{"compound": "MgGeAsP", "space_group": "I212121", "system": "superlattice with a 1 + 1 repeat", "method": "PBE", "volume per atom [Å3/atom]": 24.3}
{"compound": "Cd2TeSe", "space_group": "P4/nmm", "system": "4 + 4 superlattice", "method": "CHGNet 0.3.0 (machine-learned potential)", "remark": "doubtful: it relaxed to a cell whose proportions differ from the given one's by over 8%", "volume per atom [Å3/atom]": 28.6}
{"compound": "ordered Cd0.5Zn0.5Se0.5S0.5", "space_group": "Pmm2", "system": "superlattice with a 3 + 3 repeat", "method": "Stillinger-Weber (force field)", "volume per atom [Å3/atom]": 23.6}
{"compound": "ordered Ga0.5Al0.5Sb0.5As0.5", "space_group": "Pm", "system": "superlattice with a 1 + 1 repeat", "method": "PET-OMAD-S (machine-learned potential)", "volume per atom [Å3/atom]": 25.7}
{"compound": "SiGe", "space_group": "Pmma", "system": "4 + 4 superlattice", "method": "r2SCAN", "volume per atom [Å3/atom]": 21.4}
{"compound": "MnRuO3", "space_group": "R3c", "method": "PET-OMat-S (machine-learned potential)", "remark": "doubtful: it relaxed to a cell whose proportions differ from the given one's by over 8%", "volume per atom [Å3/atom]": 11.1}
{"compound": "rock-salt ScN", "method": "rev-vdW-DF2", "volume per atom [Å3/atom]": 11.3, "lab value": "volume 10.94 Å³/atom (diffraction)"}
{"compound": "ordered Cd0.5Hg0.5Se0.5Te0.5", "space_group": "Pmm2", "method": "PBEsol", "volume per atom [Å3/atom]": 31.5}
{"compound": "ordered Hf0.5Zr0.5Cl4", "space_group": "P-1", "system": "superlattice with a 2 + 2 repeat", "method": "PBE+D3(BJ)", "volume per atom [Å3/atom]": 27.4}
{"compound": "ZrTiCl8", "space_group": "P-1", "system": "2 + 2 superlattice", "method": "MACE-MPA-0+D3(BJ) (machine-learned potential)", "volume per atom [Å3/atom]": 27.1}
{"compound": "LaScAl2O6", "space_group": "P4/mmm", "system": "superlattice with a 1 + 1 repeat", "method": "PBEsol", "volume per atom [Å3/atom]": 10.1}
{"compound": "ordered W0.5Mo0.5STe0.5Se0.5", "space_group": "P3m1", "system": "superlattice with a 2 + 2 repeat", "method": "PBE+D3(BJ)", "volume per atom [Å3/atom]": 19.4}
{"compound": "SrCaFe2O4", "space_group": "P4/mmm", "system": "1 + 1 superlattice", "method": "PBEsol", "volume per atom [Å3/atom]": 12.1}
{"compound": "CoNiGeSi", "space_group": "Pm", "method": "PET-OMat-S (machine-learned potential)", "volume per atom [Å3/atom]": 12.7}
{"compound": "TaNbPSbS2", "space_group": "Pm", "system": "2 + 2 superlattice", "method": "PET-OMAD-S (machine-learned potential)", "volume per atom [Å3/atom]": 18.7}
{"compound": "Ag", "method": "PW91", "volume per atom [Å3/atom]": 17.8, "lab value": "volume 17.06 Å³/atom (diffraction)"}
{"compound": "ordered AgGaSe0.5S0.5Te", "space_group": "P3m1", "system": "superlattice with a 2 + 2 repeat", "method": "PET-OMat-S (machine-learned potential)", "volume per atom [Å3/atom]": 22.7}
{"compound": "ordered RuCoZnSi0.5Ge0.5", "space_group": "P-4m2", "system": "superlattice with a 1 + 1 repeat", "method": "SevenNet-l3i5 (machine-learned potential)", "volume per atom [Å3/atom]": 12.6}
{"compound": "ordered PdGe0.5Si0.5", "space_group": "Pmn21", "method": "PET-OMat-S (machine-learned potential)", "volume per atom [Å3/atom]": 15.8}
{"compound": "NaAgCl2", "space_group": "Pmmm", "system": "3 + 3 superlattice", "method": "PBEsol", "volume per atom [Å3/atom]": 21.0}
{"compound": "CsLuS2", "space_group": "R-3m", "method": "PBEsol", "volume per atom [Å3/atom]": 26.8}
{"compound": "CaZrIr4", "space_group": "Pmma", "system": "superlattice with a 2 + 2 repeat", "method": "PBEsol", "volume per atom [Å3/atom]": 17.1}
{"compound": "PtPdTe2Se2", "space_group": "Pm", "method": "PBE+D3(BJ)", "volume per atom [Å3/atom]": 21.5}
{"compound": "Lu", "space_group": "P63/mmc", "method": "PBE", "volume per atom [Å3/atom]": 29.2, "lab value": "volume 29.50 Å³/atom (diffraction)"}